Simulation summary

[PBEsol] YGaAl2N4 in P-42m: atomic volume = 12 Å³/atom
[WC] LiTaO₃ (lithium metatantalate) in Cmcm, orthorhombic: atomic volume = 14 Å³/atom [experiment: LiTaO3 (R3c): volume = 10.56 Å³/atom (diffraction)]
[vdW-DF-cx] ScVI₆ in P-31m, trigonal: atomic volume = 36 Å³/atom
[PBE+D3(BJ)] Na₂La₂SbCl₅ in I4/mmm, tetragonal, under 4 GPa: atomic volume = 29 Å³/atom
[GFN1-xTB (tight binding)] SiGe₁₅ in P3m1, trigonal, +1% (0001) biaxial strain: atomic volume = 25 Å³/atom
[AM05] zinc-blende aluminium phosphide: atomic volume = 21 Å³/atom
[r2SCAN] SnGe3Se4 in C2/m: atomic volume = 24 Å³/atom
[PET-OMat-S (machine-learned potential)] MnVSb2 in P-3m1: atomic volume = 21 Å³/atom
[MACE-MPA-0 (machine-learned potential)] InGa₂N₂Sb in Imm2, orthorhombic, -1% (001) biaxial strain: atomic volume = 17 Å³/atom
[GFN1-xTB (tight binding)] InGa₂As₃ in I-4m2, tetragonal, -1.6% (001) biaxial strain: atomic volume = 24 Å³/atom
[PET-OMat-S (machine-learned potential)] eskolaite (chromic oxide), under 7.5 GPa: atomic volume = 10 Å³/atom [experiment: Cr2O3 (R-3c) at ambient pressure: volume = 9.64 Å³/atom (diffraction)]
[PBE] WS₃ (tungsten trisulphide) in Pm-3m, cubic: atomic volume = 26 Å³/atom